First-principles data

In the lab, SnP (hexagonal) shows a density of 4.98 g/cm³ (298 K). At the r2SCAN+rVV10 level, SnP in C2/m shows a lattice constant a of 16.04 Å, a lattice constant b of 3.937 Å, a lattice constant c of 9.755 Å, a density of 4.884 g/cm³, a mean distance to the nearest neighbour of 2.549 Å and a β of the conventional cell of 97.47 °. Experimentally, unstrained MnN (I4/mmm) has a = 2.994, c = 4.175 Å (synchrotron powder X-ray diffraction). According to r2SCAN meta-GGA, θ-manganese mononitride (under uniaxial strain of +3% in the [110] direction) has a lattice constant a of 3.005 Å, a lattice constant c of 4.125 Å, a density of 6.152 g/cm³, a mean distance to the nearest neighbour of 2.063 Å, a shortest distance from N to its first shell of neighbours of 2.063 Å and a longest distance from N to its first shell of neighbours of 2.168 Å. At the r2SCAN meta-GGA level, Sn2Ir2Mg in No. 164 shows a lattice constant a of 4.470 Å, a lattice constant c of 5.433 Å, a density of 11.41 g/cm³ and a mean distance to the nearest neighbour of 2.688 Å. Experiment gives CoB (Pnma) a = 5.25, b = 3.042, c = 3.956 Å (powder X-ray diffraction, on the paper's own axes). Experiment gives unstrained CoB (Pnma) a density of 7.25 g/cm³ (291 K). At the r2SCAN meta-GGA level, cobalt monoboride in No. 62 ((001) in-plane biaxial strain of +1.6%) shows a lattice constant a of 5.195 Å, a lattice constant b of 3.093 Å, a lattice constant c of 3.832 Å, a density of 7.522 g/cm³, a mean distance to the nearest neighbour of 1.954 Å and a shortest distance from B to its first shell of neighbours of 1.849 Å. At the r2SCAN+rVV10 level, Sc3BiSeTe5 in Cm shows a lattice constant a of 20.53 Å, a lattice constant b of 4.113 Å, a lattice constant c of 7.212 Å, a density of 5.821 g/cm³, a mean distance to the nearest neighbour of 2.872 Å and a β of the conventional cell of 96.24 °. According to r2SCAN meta-GGA, AlB2N3 in P3m1 (at 3 GPa) has a lattice constant a of 2.742 Å, a lattice constant c of 6.744 Å, a density of 3.426 g/cm³, a mean distance to the nearest neighbour of 1.588 Å, a shortest distance from B to its first shell of neighbours of 1.518 Å and a longest distance from B to its first shell of neighbours of 1.670 Å. At the r2SCAN meta-GGA level, AlNiRuNb in No. 119 shows a lattice constant a of 4.020 Å, a lattice constant c of 6.928 Å, a density of 8.294 g/cm³ and a mean distance to the nearest neighbour of 2.653 Å. At the r2SCAN meta-GGA level, NiHfP in No. 187 ((0001) in-plane biaxial strain of -1.2%) shows a lattice constant a of 3.677 Å, a lattice constant c of 3.626 Å, a density of 10.49 g/cm³, a mean distance to the nearest neighbour of 2.346 Å, a shortest distance from P to its first shell of neighbours of 2.123 Å and a longest distance from P to its first shell of neighbours of 2.123 Å. According to GGA-PBEsol, In2Ni3Ge in No. 191 ((11-20) in-plane biaxial strain of -2.4%) has a lattice constant a of 4.909 Å, a lattice constant c of 4.341 Å, a density of 8.560 g/cm³, a mean distance to the nearest neighbour of 2.504 Å, a shortest distance from In to its first shell of neighbours of 2.602 Å and a longest distance from In to its first shell of neighbours of 2.876 Å. At the r2SCAN meta-GGA level, IrTi in No. 65 shows a lattice constant a of 5.934 Å, a lattice constant b of 6.848 Å, a lattice constant c of 2.922 Å, a density of 13.43 g/cm³, a mean distance to the nearest neighbour of 2.656 Å and a shortest distance from Ir to another atom of 2.656 Å. According to GGA-PBEsol, CuHg2GaTe3S in Cm (+2.4% biaxial strain in the (001) plane) has a lattice constant a of 8.694 Å, a lattice constant b of 8.774 Å, a lattice constant c of 7.348 Å, a density of 6.931 g/cm³, a mean distance to the nearest neighbour of 2.489 Å and a shortest distance from Te to its first shell of neighbours of 2.577 Å. In the lab, TaSe2 (R3m) shows a = 3.437 Å (3R) and a density of 8.6 g/cm³ (3R). At the r2SCAN+D3(BJ) level, 3R-tantalum diselenide shows a lattice constant a of 3.447 Å, a lattice constant c of 19.30 Å, a density of 8.497 g/cm³, a mean distance to the nearest neighbour of 2.591 Å, a shortest distance from Se to its first shell of neighbours of 2.590 Å and a longest distance from Se to its first shell of neighbours of 2.593 Å. At the r2SCAN meta-GGA level, Au2KRbSe2 in No. 38 shows a lattice constant a of 6.833 Å, a lattice constant b of 6.686 Å, a lattice constant c of 8.295 Å, a density of 5.928 g/cm³, a mean distance to the nearest neighbour of 2.757 Å and a mean distance from Se to its 2 nearest neighbours of 2.437 Å. According to r2SCAN meta-GGA, In2CdSiO6 in No. 148 has a lattice constant a of 5.452 Å, a lattice constant c of 13.32 Å, a density of 6.775 g/cm³ and a mean distance to the nearest neighbour of 1.914 Å. According to r2SCAN meta-GGA, In6P3As2Sb in No. 115 has a lattice constant a of 4.302 Å, a lattice constant c of 18.22 Å, a density of 5.187 g/cm³ and a mean distance to the nearest neighbour of 2.610 Å. According to r2SCAN meta-GGA, WC-type ZrSe in P-6m2 has a lattice constant a of 3.579 Å, a lattice constant c of 3.628 Å, a density of 7.024 g/cm³, a mean distance to the nearest neighbour of 2.749 Å and a mean distance from Se to its 6 nearest neighbours of 2.749 Å. Measurements on unstrained Pd3In (I4/mmm) find a = 4.1, c = 7.476 Å. At the r2SCAN meta-GGA level, TiAl3-type Pd3In in I4/mmm (+2% biaxial strain in the (110) plane) shows a lattice constant a of 4.122 Å, a lattice constant c of 7.672 Å, a density of 11.07 g/cm³, a mean distance to the nearest neighbour of 2.816 Å, a shortest distance from Pd to its first shell of neighbours of 2.816 Å and a longest distance from Pd to its first shell of neighbours of 2.974 Å. At the r2SCAN meta-GGA level, Al4AsSb3 in No. 115 shows a lattice constant a of 4.287 Å, a lattice constant c of 12.10 Å, a density of 4.096 g/cm³ and a mean distance to the nearest neighbour of 2.608 Å. According to r2SCAN+D3(BJ), boron monosulfide in No. 164 has a lattice constant a of 3.044 Å, a lattice constant c of 6.870 Å, a density of 2.583 g/cm³ and a mean distance to the nearest neighbour of 1.820 Å. According to r2SCAN meta-GGA, Al3ScN4 in No. 38 has a lattice constant a of 3.174 Å, a lattice constant b of 6.389 Å, a lattice constant c of 9.013 Å, a density of 3.306 g/cm³, a mean distance to the nearest neighbour of 1.915 Å and a shortest distance from N to its first shell of neighbours of 1.871 Å. At the r2SCAN meta-GGA level, Cs4AuCuAs2 in C2/m (at 4 GPa) shows a lattice constant a of 7.582 Å, a lattice constant b of 10.68 Å, a lattice constant c of 6.080 Å, a density of 6.354 g/cm³, a mean distance to the nearest neighbour of 2.947 Å and a shortest distance from Cs to its first shell of neighbours of 3.547 Å. When HfPdSn (F-43m) is measured, a = 6.299 Å (diffraction). At the r2SCAN meta-GGA level, half-Heusler HfPdSn in F-43m shows a lattice constant a of 6.318 Å, a density of 10.63 g/cm³ and a mean distance to the nearest neighbour of 2.736 Å. In experiments on CdO (Fm-3m), the density is 8.15 g/cm³ (293 K, crystalline). According to r2SCAN meta-GGA, cadmium(II) oxide in No. 87 has a lattice constant a of 9.066 Å, a lattice constant c of 3.760 Å, a density of 5.520 g/cm³ and a mean distance to the nearest neighbour of 2.121 Å. According to GGA-PBEsol, Pd2AuIn in P4/mmm has a lattice constant a of 4.106 Å, a lattice constant c of 3.853 Å, a density of 13.41 g/cm³ and a mean distance to the nearest neighbour of 2.815 Å. At the r2SCAN meta-GGA level, Sc2MgGeO6 in No. 164 shows a lattice constant a of 3.210 Å, a lattice constant c of 13.34 Å, a density of 3.944 g/cm³, a mean distance to the nearest neighbour of 1.970 Å, a shortest distance from O to its first shell of neighbours of 1.887 Å and a longest distance from O to its first shell of neighbours of 2.031 Å. According to HSE06 hybrid DFT, wolframite-type nickel molybdate (under uniaxial strain of +2.4% in the [100] direction) (remark: not the ground state) has a lattice constant a of 4.714 Å, a lattice constant b of 5.637 Å, a lattice constant c of 4.822 Å, a density of 5.666 g/cm³, a mean distance to the nearest neighbour of 1.851 Å and a shortest distance from O to its first shell of neighbours of 1.772 Å. At the GGA-PBEsol level, ZnMgSe2 in No. 166 shows a lattice constant a of 3.795 Å, a lattice constant c of 18.59 Å, a density of 5.321 g/cm³, a mean distance to the nearest neighbour of 2.665 Å, a shortest distance from Mg to its first shell of neighbours of 2.721 Å and a longest distance from Mg to its first shell of neighbours of 2.721 Å. Experimentally, Cu2GeTe3 (Imm2) has a = 4.212 Å (X-ray powder diffraction, on the paper's own axes). Experimentally, unstrained Cu2GeTe3 (phase not stated) has a density of 5.92 g/cm³. According to r2SCAN meta-GGA, copper germanium telluride in No. 44 ((010) in-plane biaxial strain of +1%) has a lattice constant a of 4.331 Å, a lattice constant b of 12.57 Å, a lattice constant c of 5.991 Å, a density of 5.933 g/cm³, a mean distance to the nearest neighbour of 2.580 Å and a shortest distance from Cu to its first shell of neighbours of 2.570 Å. Experiment gives unstrained HgS (P3121) a density of 8.09 g/cm³ (vermilion). Experiment gives unstrained HgS (cinnabar, P3121) a = 4.145, c = 9.496 Å. According to r2SCAN+D3(BJ), cinnabar (mercuric sulfide) ((11-20) in-plane biaxial strain of -0.8%) has a lattice constant a of 4.159 Å, a lattice constant c of 9.473 Å, a density of 8.111 g/cm³, a mean distance to the nearest neighbour of 2.381 Å, a shortest distance from S to its first shell of neighbours of 2.380 Å and a longest distance from S to its first shell of neighbours of 2.382 Å. At the HSE06 hybrid DFT level, MgCaSrPAs in No. 36 (under 1.5 GPa) shows a lattice constant a of 4.285 Å, a lattice constant b of 16.51 Å, a lattice constant c of 7.122 Å, a density of 3.401 g/cm³, a mean distance to the nearest neighbour of 2.736 Å and a shortest distance from Sr to its first shell of neighbours of 3.053 Å. At the r2SCAN+D3(BJ) level, InGeS3 in No. 12 ((001) in-plane biaxial strain of -2%) shows a lattice constant a of 12.09 Å, a lattice constant b of 3.555 Å, a density of 4.222 g/cm³, a mean distance to the nearest neighbour of 2.301 Å and a longest distance from S to its first shell of neighbours of 2.250 Å. According to r2SCAN meta-GGA, GaScN2 in No. 156 (under uniaxial strain of -4.5% in the [1-100] direction) has a lattice constant a of 3.274 Å, a lattice constant c of 5.343 Å, a density of 4.639 g/cm³, a mean distance to the nearest neighbour of 1.974 Å, a shortest distance from Ga to its first shell of neighbours of 1.945 Å and a longest distance from Ga to its first shell of neighbours of 2.018 Å.